Computed values

As measured, C11H4F3NS (P-1) has a volume of 11.55 Å³/atom (150 K, diffraction). According to r2SCAN+rVV10, C11H4F3NS (P-1) has a cell volume per atom of 11 A^3/atom.
At the r2SCAN meta-GGA level, SrZr3N4 (No. 166) shows a cell volume per atom of 13 A^3/atom.
According to r2SCAN+rVV10, ordered Rb1.5Na0.5CuCl4 (No. 12) has a cell volume per atom of 28 A^3/atom.
At the r2SCAN meta-GGA level, NaCaPS4 (No. 11) shows a cell volume per atom of 23 A^3/atom.
At the r2SCAN+rVV10 level, MgSn2Te4 (No. 12) shows a cell volume per atom of 31 A^3/atom.
At the r2SCAN+rVV10 level, C20H30Se (No. 5) shows a cell volume per atom of 8 A^3/atom.
At the r2SCAN+rVV10 level, LaCeH2Br4 (No. 187) shows a cell volume per atom of 25 A^3/atom.
According to r2SCAN meta-GGA, Ca3La2Pt4 (No. 14) has a cell volume per atom of 25 A^3/atom.
At the r2SCAN+rVV10 level, K5CoPoO2 (No. 123) shows a cell volume per atom of 29 A^3/atom.
Experimentally, CuF2 (P21/c) has a volume of 11.45 Å³/atom (diffraction). According to r2SCAN meta-GGA, CuF2 (Pbca) has a cell volume per atom of 11 A^3/atom.
At the r2SCAN+rVV10 level, C8H10F3N3O4 (P1) shows a cell volume per atom of 9 A^3/atom.
According to r2SCAN meta-GGA, Ca2RhAgN (No. 123) has a cell volume per atom of 19 A^3/atom.
According to r2SCAN meta-GGA, Sr5Mg (C2/m) has a cell volume per atom of 51 A^3/atom.
According to r2SCAN meta-GGA, URhPO (No. 129) has a cell volume per atom of 15 A^3/atom.
At the r2SCAN+rVV10 level, La7CoBr12 (No. 148) shows a cell volume per atom of 34 A^3/atom.
At the r2SCAN meta-GGA level, Sc2Co2In (No. 71) shows a cell volume per atom of 17 A^3/atom.